Simulation summary

trigonal Mg2Zn2SSe3 (space group P3m1, #156), +2% uniaxial strain along [11-20], other dimensions held; r2SCAN; avg. NN distance rNN: 2.469 angstrom; shortest S–neighbor distance in the first coordination shell: 2.440 angstrom; longest S bond length in the first coordination shell: 2.467 angstrom
Ir2Si (space group Fm-3m); HSEsol; transverse wave speed cT in a polycrystalline solid: 1.826 km/s; Debye temperature ΘD from the average sound velocity: 253.9 K
monoclinic ZnLa2 (space group C2/c, #15), on the lattice of MgLa2; AM05; mean density of states in a window of roughly ±0.2 eV centred on EF: 1.286 states/eV per atom
tetragonal ScTiPtGa (space group P4mm, #99); OFR2; calculated VBM–CBM gap: 0.00 eV
monoclinic Ni4AgSb (space group C2/m, #12); PBEsol; softest optical mode frequency at q = 0 (negative if unstable): 46.55 cm^-1
YNiSb (space group F-43m); PBEsol; softest optical mode frequency at q = 0 (negative if unstable): 172.9 cm^-1; Δn (ne − no): 0.000
Ru2Cu3 (space group I4/mmm); PBEsol; softest optical mode frequency at q = 0 (negative if unstable): 91.60 cm^-1
D022-MgAl3; OFR2; calculated VBM–CBM gap: 0.00 eV
ScTe (space group P-6m2); PBEsol; volume: 24.4 Å^3/atom; vs observed: ScTe (P63/mmc): volume = 24.71 Å³/atom (293 K, diffraction)
trigonal Pt3Au2 (space group P-3m1, #164); r2SCAN; volume: 16.1 Å^3/atom
monoclinic SiGeO4 (space group C2/c, #15); PBEsol+D3(BJ); calculated VBM–CBM gap: 4.11 eV
hexagonal AuCuAl2O4 (space group P-6m2, #187); PET-MAD-S 1.6 (machine-learned potential); volume: 10.6 Å^3/atom
NbWTe4 (space group Cm); rVV10 (remark: without LO-TO splitting); maximum zone-center phonon frequency (no LO-TO splitting): 241 cm^-1
rhombohedral LuZnPO (space group R-3m, #166), -0.8% uniaxial strain along [1-100]; r2SCAN; volume: 15.7 Å^3/atom
Ag2ScInS4 (space group I-4), +2.4% shear strain between [001] and [100]; PBEsol0+SOC; calculated Eg^dir: 3.248 eV
AlInPBi (space group Pmm2); LDA; volume: 27.8 Å^3/atom